Formula; Symmetry; Case; Theory; Remark; Result; observed
TaCl4; C2/m; -; HSE12; -; "calculated widest gap near the Fermi level 2.499 eV; calculated gap between filled and empty levels 2.499 eV"; -
Hf7C3; R-3m; Nb incorporated on the Hf sublattice (site 2 of 4), 1 in 28; DFT (r2SCAN); -; substitution energy 0.46 eV; -
Ba4SiCl4; C2/m; (110) surface, 13.2 Å film; DFT (r2SCAN); -; ionization energy 2.72 eV; -
Na2ThAg2Se4; C2/m; (001) slab, 6.9 Å film; DFT (r2SCAN); -; electron affinity 2.21 eV; -
Hf3TiAs4; P3m1; -; DFT (r2SCAN); -; lowest optical phonon at the zone centre (negative if imaginary) 78.95 cm⁻¹; -
HfPdZn4; P4/mmm; (101) slab, 11.5 Å film; MS-PBEl; -; work function 4.06 eV; -
ZrSe2Br2; C2/m; Nb incorporated on the Zr sublattice, 1 in 10; HSE06+D3; -; "lattice constant a 6.766 Å; lattice constant b 12.36 Å; lattice constant c 7.214 Å; mean distance from the doped site to its 8 nearest neighbours 2.690 Å; change in volume per atom -0.817 %"; -
In3PAs2; P-3m1; (10-10) surface, 6.8 Å film; DFT (PBEsol); -; surface energy 0.70 J/m2; -
BaFe2H6; P6/mmm; (10-11) surface, 12.3 Å film; DFT (PBEsol); -; "density of states within about 0.2 eV of the Fermi level 0.257 states/eV per atom; spin polarisation near the Fermi level -36.62 %; largest spin moment on one atom 2.374 μB"; -
BaLa2Se3; P-3m1; (10-10) slab, 15.0 Å film; AM05; -; work function 2.25 eV; -
Rh2AgSi; P4/mmm; Ge incorporated on the Si sublattice, 1 in 8; hybrid DFT (HSE06); -; density of states within about 0.4 eV of the Fermi level 0.325 states/eV per atom; -
Ba2NiO4; I4/mmm; (001) surface, 19.3 Å film; DFT (PBEsol); -; work function 3.09 eV; -
TaRuRh2; P4/mmm; neutral H interstitial, 32-atom cell, from the pure elements; SevenNet-0 (machine-learned potential); -; defect formation energy 0.63 eV; -
MgHgZn2S4; R3m; -; DFT (PBEsol); -; elastic Debye temperature 264.8 K; -
HgSb2Se2Cl2; C2/m; -; DFT (r2SCAN); doubtful; hole mass (harmonic mean over directions) 2.346 m_e; -
In6N2P3Sb; Pm; -; DFT (PBEsol); -; density of states within about 0.4 eV of the Fermi level 0.110 states/eV per atom; -
V2Cr2GaSe8; Imm2; (110) slab, 10.1 Å film; hybrid DFT (HSE06); doubtful: this k-mesh is coarse for a metal; ionization energy 6.05 eV; -
FePO4; P-1; neutral O vacancy (site 3 of 4), 36-atom cell, from the pure elements; hybrid DFT (HSE06); doubtful: it includes the strain energy of another functional's geometry; defect formation energy 4.42 eV; -
Mn2ZnC; P63/mmc; neutral vacancy on the Mn sublattice, 32-atom cell; DFT (r2SCAN); -; "mean outward shift of the defect site's first shell of neighbours 0.047 Å; largest shift of a host atom 0.100 Å"; -
RbTiSe2; C2/c; -; r2SCAN+rVV10; -; net moment 0.25 μB/atom; -
Fe2Co3; -; (0001) film, about 10 Å thick ({111} on the underlying cubic axes); PBEsol+SOC; not the ground state; "density of states within about 0.2 eV of the Fermi level 1.382 states/eV per atom; largest spin moment on one atom 2.321 μB; largest orbital moment on one atom, in size 0.075 μB"; -
D019 WIr3; P63/mmc; (10-11) slab, 6.4 Å film; DFT (PBEsol); doubtful; density of states within about 0.2 eV of the Fermi level 0.918 states/eV per atom; -
HfZr2Se3Te3; P3m1; -; HSE06+D3(BJ); -; density of states within about 0.4 eV of the Fermi level 0.131 states/eV per atom; -
VPdNi4; F-43m; -; DFT (PBEsol); -; volume 11.5 Å³/atom; -
TaPd; P4/nmm; -; hybrid DFT (HSE06); -; "density of states within about 0.2 eV of the Fermi level 0.344 states/eV per atom; mean Fermi velocity 6.424 10⁵ m/s"; -
AgBiF4; I41md; -; DFT (LDA); -; mean electron mass 1.99 m_e; -
Au; R-3m; -; PET-MAD-S 1.6 (machine-learned potential); -; volume 17.9 Å³/atom; Au (Fm-3m): volume = 16.96 Å³/atom (diffraction)
Np2AsP; P4/mmm; -; LDA+SOC; doubtful: it includes the strain energy of another functional's geometry; energy of mixing from NpAs and NpP in the Pm-3m structure 18.01 meV/atom; -
Zn11CdS2Se10; R3; far pair; hybrid DFT (HSE06); -; "calculated widest gap near the Fermi level 2.348 eV; calculated gap between filled and empty levels 2.348 eV"; -
LuSc3C3; Cc; -; PET-OMat-S (machine-learned potential); -; energy of formation -0.48 eV/atom; -
chalcopyrite MgGeP2; -; Hf incorporated on the Mg sublattice, 1 in 8; hybrid DFT (HSE06); doubtful: the run may have ended in a false, metastable or unconverged electronic or spin state; "calculated widest gap near the Fermi level 1.454 eV; calculated gap between filled and empty levels 0.000 eV; net spin moment of the cell 0.250 μB; largest spin moment on one atom 0.068 μB"; undoped MgGeP2 (sphalerite, F-43m): band gap = 2.0 eV
Cs2ThCl6; P-3m1; neutral vacancy on the Cl sublattice, 27-atom cell, from the pure elements; DFT (r2SCAN); -; defect formation energy 4.60 eV; -